First-principles data

Crystal & Symmetry & System & Functional & Remark & Result & experimental value \\
\hline
La3MoO6 & P2_1/c & - & r²SCAN & - & formation energy from the elements -3.1 eV atom⁻¹ & - \\
GeNb7 & Pmna & - & r²SCAN & - & formation energy from the elements -0.2 eV atom⁻¹ & - \\
Ni2Pd15Sr7 & P-3m1 & - & PBEsol & - & average volume per atom 19 Å3/atom & - \\
D019 Fe3Ga & P63/mmc & - & r²SCAN & - & average volume per atom 12 Å3/atom & Fe3Ga (Pm-3m): volume = 12.67 Å³/atom (diffraction) \\
InN5W2 & Pnnm & - & r²SCAN & - & ρ_calc 7.56 g/cm^3; energy above the convex hull of competing phases 118 meV/atom; cohesive energy of the solid 5.54 eV atom⁻¹ & - \\
CuV2S4 & F-43m & - & r²SCAN & - & ρ_calc 4.09 g/cm^3; energy above the convex hull of competing phases 13 meV/atom; cohesive energy of the solid 4.58 eV atom⁻¹ & CuV2S4 (spinel, Fd-3m): density = 4.12 g/cm³ (X-ray density) \\
LiMo2O4 & Imma & - & r2SCAN+U & - & bulk elastic modulus 91 GPa & - \\
OSeW & P3m1 & - & r2SCAN+rVV10 & - & average volume per atom 16 Å3/atom & - \\
LaO5RuSi & R-3m & - & r²SCAN & the magnetic order is undecided & largest site-resolved magnetic moment 0.57 μB; volume magnetization μ_0M 0.12 T; absolute spin polarisation at the Fermi level 100 %; FM stabilisation energy against the most favourable competing order 1 meV per magnetic atom & - \\
As8LiV7 & C2/m & double counting: fixed, bands: pbesol, kelvin: 600 & PBEsol+DMFT at 600 K with a fixed double counting & - & magnetic-ion PDOS normalized to the total DOS at the poorer DMFT gap edge (0 when the gap is absent or determined by a wide band) 0.00 % & - \\
BaBiSnF7 & P4mm & - & r²SCAN & - & average volume per atom 15 Å3/atom & - \\
B10CSi3 & Cm & - & r²SCAN & - & formation energy from the elements 0.0 eV atom⁻¹ & - \\